Task: estimate the harmonic phonons (r2SCAN+U, with PBEsol+U's Born charges) result for CuSiF6 (P-1).
Answer: softest zone-centre optic mode frequency (r²SCAN+U, negative when imaginary) 117 cm⁻¹, ω_max(Γ) (r2SCAN+U, no LO-TO splitting) 739 cm⁻¹, r2SCAN+U frequency of the lowest cell-doubling zone-boundary phonon (imaginary modes listed as negative) 68 cm⁻¹, lowest phonon frequency ω_min in r2SCAN+U (negative if imaginary, otherwise set to 0) 0 cm⁻¹, maximum phonon frequency (r2SCAN+U) 872 cm⁻¹ and average vibrational frequency from r2SCAN with a Hubbard U correction 370 cm⁻¹

Measurements on MnO2 (lambda, delithiated spinel, Fd-3m) find a highest zone-centre phonon of 640 cm⁻¹ (powder, ex situ Raman mapping).
Q: What does harmonic phonons (r2SCAN+U, with PBEsol+U's Born charges) give for cubic MnO2 (Pa-3, cubic)?
A: The softest zone-centre optic mode frequency (r²SCAN+U, negative when imaginary) is 211 cm⁻¹, the ω_max(Γ) (r2SCAN+U, no LO-TO splitting) is 663 cm⁻¹, the r2SCAN+U frequency of the lowest cell-doubling zone-boundary phonon (imaginary modes listed as negative) is 151 cm⁻¹, the lowest phonon frequency ω_min in r2SCAN+U (negative if imaginary, otherwise set to 0) is 0 cm⁻¹, the maximum phonon frequency (r2SCAN+U) is 689 cm⁻¹ and the average vibrational frequency from r2SCAN with a Hubbard U correction is 435 cm⁻¹.

Q: What does harmonic phonons (r2SCAN+U, with PBEsol+U's Born charges) give for triclinic Y3Cu8MgO16 (P1, triclinic) (element: Mg)?
A: The softest zone-centre optic mode frequency (r²SCAN+U, negative when imaginary) is 101 cm⁻¹, the ω_max(Γ) (r2SCAN+U, no LO-TO splitting) is 671 cm⁻¹, the r2SCAN+U frequency of the lowest cell-doubling zone-boundary phonon (imaginary modes listed as negative) is 51 cm⁻¹, the lowest phonon frequency ω_min in r2SCAN+U (negative if imaginary, otherwise set to 0) is 0 cm⁻¹, the maximum phonon frequency (r2SCAN+U) is 676 cm⁻¹ and the average vibrational frequency from r2SCAN with a Hubbard U correction is 358 cm⁻¹.

Task: estimate the harmonic phonons (r2SCAN+U, with PBEsol+U's Born charges) result for monoclinic CuNi4O5 (C2/m, monoclinic).
Answer: softest zone-centre optic mode frequency (r²SCAN+U, negative when imaginary) 81 cm⁻¹, average vibrational frequency from r2SCAN with a Hubbard U correction 322 cm⁻¹, r2SCAN+U ZPE 59.9 meV per atom, maximum phonon frequency (r2SCAN+U) 578 cm⁻¹ and r2SCAN+U lattice heat capacity per unit volume at 298 K in the harmonic approximation 3.61 MJ/(m³·K)

Task: estimate the harmonic phonons (r2SCAN+U, with PBEsol+U's Born charges) result for orthorhombic MgMo2O5 (Cmcm, orthorhombic).
Answer: softest zone-centre optic mode frequency (r²SCAN+U, negative when imaginary) 83 cm⁻¹, average vibrational frequency from r2SCAN with a Hubbard U correction 374 cm⁻¹, r2SCAN+U ZPE 69.6 meV per atom, maximum phonon frequency (r2SCAN+U) 829 cm⁻¹ and r2SCAN+U lattice heat capacity per unit volume at 298 K in the harmonic approximation 2.48 MJ/(m³·K)

Task: estimate the harmonic phonons (r2SCAN+U, with PBEsol+U's Born charges) result for tetragonal Mg11NiO12 (P4/mmm, tetragonal).
Answer: softest zone-centre optic mode frequency (r²SCAN+U, negative when imaginary) 79 cm⁻¹, ω_max(Γ) (r2SCAN+U, no LO-TO splitting) 707 cm⁻¹, r2SCAN+U frequency of the lowest cell-doubling zone-boundary phonon (imaginary modes listed as negative) 40 cm⁻¹, lowest phonon frequency ω_min in r2SCAN+U (negative if imaginary, otherwise set to 0) 0 cm⁻¹, maximum phonon frequency (r2SCAN+U) 716 cm⁻¹ and average vibrational frequency from r2SCAN with a Hubbard U correction 395 cm⁻¹